Simulation summary

Crystal & Space group & System & expt. & Theory & Remark & Result \\
\hline
V$_6$WMn & Cmmm & - & - & PET-OMat-S (machine-learned potential) & - & shear modulus (VRH average) 43.55 GPa; aggregate Young's modulus Y (VRH) 121.7 GPa; Hill-averaged Poisson ratio 0.397; aggregate compressional wave velocity V$_P$ 5.500 km/s; polycrystalline transverse sound velocity 2.270 km/s; Debye temperature derived from elastic moduli 322.2 K \\
Ba2AuCuAs2 & P-6m2 & at 6 GPa & - & DFT (r2SCAN) & - & atomic volume 24.2 Å^3/atom \\
CaCoNiSn$_2$ & I$\bar{4}$m2 & - & - & optPBE-vdW & - & ΔH$_f$ -0.27 eV per atom \\
ordered Cd$_{0.4}$Hg$_{0.6}$Se & R3m & - & - & PET-MAD-S 1.6+D3(BJ) (machine-learned potential) & - & atomic volume 28.9 Å^3/atom \\
BaLaCuS2Se & Cmcm & +1.5% biaxial strain in the (100) plane & - & BLYP & - & calculated minimum direct energy gap 1.429 eV \\
Ga$_2$InPAs$_2$ & P3m1 & biaxially strained by -3% in the (0001) plane & - & DFT (r2SCAN) & - & atomic volume 22.7 Å^3/atom \\
Hf$_4$ZnGaN$_2$ & P$\bar{6}$m2 & - & - & PET-OMAD-S (machine-learned potential) & - & lowest optical phonon frequency at Γ (imaginary shown as negative) 49.50 cm^-1 \\
Sr$_2$Ti$_2$Sb$_2$OF$_2$ & I4/mmm & - & - & DFT (r2SCAN) & - & calculated E$_g$ 0.00 eV \\
rock-salt strontia & - & - & Debye temperature = 438.5 K (rock salt, 296 K, from elastic constants, Hill average of single-crystal elastic constants, ultrasonic pulse) & r2SCAN+D3(BJ) & - & Debye temperature derived from elastic moduli 448.9 K \\
ordered Cu$_2$ZnSi$_{0.5}$Ge$_{0.5}$S$_4$ & C2 & uniaxial strain ε = +3% along [010] & - & hybrid DFT (HSE06) & - & calculated minimum direct energy gap 2.330 eV \\
PuGa3 & Pm-3m & - & - & HSE03 & doubtful: the result may have an error that comes from the set-up or the analysis & largest local spin magnetic moment μ$_{spin}$ 5.147 Bohr magnetons \\
CClN & I4mm & - & CClN (Pmmn): highest zone-centre phonon = 2210 cm⁻¹ (polycrystal, 78 K, Raman) & SevenNet-0+D3(BJ) (machine-learned potential) & without LO-TO splitting & maximum zone-center phonon frequency (no LO-TO splitting) 2258 cm^-1 \\
BaScSnF & P4/nmm & - & - & DFT-PBEsol & - & ΔH$_f$ -1.78 eV per atom \\
C$_4$H$_6$N$_2$Te$_4$ & P$\bar{1}$ & under 1 GPa pressure & - & r2SCAN+D3(BJ) & - & effective mass of electrons 1.07 m0 \\
Ga$_4$B$_3$As$_7$ & R3m & biaxially strained by -1% in the (0001) plane & - & PET-OMAD-S+D3(BJ) (machine-learned potential) & - & energy difference ΔE with respect to the unstrained lattice 2.037 meV/atom; average in-plane normal stress (+ tensile, − compressive) -1.834 GPa \\
Pd6MnNiS8 & P2/m & -0.5% uniaxial strain along [100] & - & DFT-PBEsol & - & density of states within about 0.4 eV of the Fermi energy 0.297 states/eV per atom; near-E$_F$ spin polarization -33.10 %; largest local spin magnetic moment μ$_{spin}$ 3.525 Bohr magnetons; energy difference ΔE with respect to the unstrained lattice 0.114 meV/atom; tension-positive uniaxial stress -0.409 GPa \\
RuGe$_4$ & P3$_1$21 & - & - & PET-OMat-S (machine-learned potential) & - & bulk modulus B$_0$ 99 GPa \\
GaSeF & C2/m & - & - & DFT (r2SCAN) & doubtful: it includes the strain energy of another functional's geometry & ΔH$_f$ -1.56 eV per atom \\
RuIrNi$_2$Al$_4$ & Pmm2 & - & - & DFT (LDA) & - & density of states within about 0.2 eV of the Fermi energy 0.439 states/eV per atom \\
Ag$_2$HgGeS$_2$Te$_2$ & C2 & - & - & hybrid DFT (HSE06) & - & calculated E$_g$ 1.05 eV \\
IrSeBr & Pmmn & - & - & rVV10 & - & atomic volume 24.1 Å^3/atom \\
Mn$_2$CoGe & P4/mmm & biaxially strained by -1.5% in the (001) plane & - & MACE-MPA-0 (machine-learned potential) & - & energy difference ΔE with respect to the unstrained lattice 2.478 meV/atom; average in-plane normal stress (+ tensile, − compressive) -2.188 GPa \\
LiScSn$_2$O$_6$ & R3 & - & - & DFT-PBEsol & - & bulk modulus B$_0$ 142 GPa \\
Sr$_9$Te$_2$SeC$_9$ & P$\bar{6}$2m & with the lattice vectors of Ca$_9$Te$_2$SeC$_9$ & - & DFT (r2SCAN) & - & effective mass of electrons 1.27 m0 \\